First-principles data

## BC8 carbon, +2.4% biaxial strain parallel to (110)
SevenNet-l3i5+D3(BJ) (machine-learned potential) results
volume: 5.7 Å³ per atom
experiment: unstrained C (Fd-3m): volume 5.67 Å³/atom (diffraction)

## fcc iron [Fm-3m]
GGA-PBE results
remark: not the ground state
volume: 10.7 Å³ per atom
experiment: volume 11.89 Å³/atom (diffraction)

## hexagonal TiMoS<sub>4</sub> [P-6m2]
GFN1-xTB (tight binding) results
remark: doubtful: it relaxed to a cell whose proportions differ from the given one's by over 8%
volume: 17.6 Å³ per atom

## monoclinic Fe<sub>5</sub>PO<sub>8</sub> [C2]
PBE+U results
volume: 10.8 Å³ per atom

## orthorhombic Ni<sub>3</sub>Cu<sub>3</sub>Sn<sub>2</sub> [Pmm2], -0.5% strain applied along the [001] axis
GGA-PBEsol results
volume: 13.0 Å³ per atom

## fluorite-type cobalt disilicide [Fm-3m], +2% biaxial strain parallel to (001)
PW91 results
volume: 13.2 Å³ per atom
experiment: unstrained CoSi2 (Fm-3m): volume 12.87 Å³/atom (diffraction)

## tetragonal strontium titanate [I4/mcm]
rigid-ion Morse (force field) results
remark: doubtful
volume: 12.1 Å³ per atom
experiment: volume 11.84 Å³/atom (diffraction)

## monoclinic GeSi<sub>5</sub>N<sub>8</sub> [Pm], +1.5% biaxial strain parallel to (001)
MACE-MPA-0 (machine-learned potential) results
volume: 11.1 Å³ per atom

## Li2TaNbO6 [R-3], +0.8% biaxial strain in the (0001) plane
MACE-MPA-0 (machine-learned potential) results
volume: 11.1 Å³ per atom

## CoAl5 [P2/m], +1% biaxial strain in the (001) plane
GGA-PBE results
volume: 14.8 Å³ per atom

## orthorhombic titanium orthosilicate (TiSiO<sub>4</sub>) [Cmmm]
MACE-MPA-0 (machine-learned potential) results
volume: 9.3 Å³ per atom

## trigonal CaZn<sub>2</sub>P<sub>2</sub> [P-3m1], -0.75% biaxial strain parallel to (11-20)
PBE+D3 results
volume: 18.6 Å³ per atom
experiment: unstrained CaZn2P2 (P-3m1): volume 19.31 Å³/atom (diffraction)

## HfGeSi4N8 [Pm]
GFN1-xTB (tight binding) results
volume: 12.2 Å³ per atom

## Y2ScInN4 [I-4m2], +1.5% biaxial strain in the (001) plane
MACE-MPA-0 (machine-learned potential) results
volume: 13.8 Å³ per atom

## monoclinic MgSnGe<sub>2</sub>Sb<sub>4</sub> [Cm], -3% strain applied along the [010] axis
r²SCAN results
volume: 26.0 Å³ per atom

## rhombohedral MnCo<sub>3</sub>Ni [R3m]
MEAM (force field) results
volume: 11.2 Å³ per atom

## rock-salt scandium nitride [Fm-3m]
PW91 results
volume: 11.5 Å³ per atom
experiment: volume 10.94 Å³/atom (diffraction)

## monoclinic TaNbP<sub>2</sub> [Pc], ordered Pc structure with 75% unlike-atom pairs
PET-OMAD-S (machine-learned potential) results
volume: 15.5 Å³ per atom

## tetragonal Rb<sub>2</sub>BrI [P4/mmm]
PET-MAD-S 1.6 (machine-learned potential) results
volume: 39.5 Å³ per atom

## CuAu-ordered InGaSb<sub>2</sub>
GGA-PBE results
volume: 33.2 Å³ per atom

## hexagonal Zr<sub>6</sub>BSn<sub>2</sub> [P-62m]
PET-OMat-S (machine-learned potential) results
volume: 20.9 Å³ per atom

## cubic zinc telluride (ZnTe) [F-43m], at a pressure of 3 GPa
MACE-MPA-0 (machine-learned potential) results
volume: 28.2 Å³ per atom
experiment: ZnTe (F-43m) at ambient pressure: volume 28.08 Å³/atom (diffraction)

## orthorhombic MnFePtNi<sub>5</sub> [Immm], -1% strain applied along the [001] axis
GGA-PBEsol results
volume: 11.4 Å³ per atom

## tetragonal CdHgSe<sub>2</sub> [P-4m2], at a pressure of 1 GPa
Stillinger-Weber (force field) results
volume: 27.4 Å³ per atom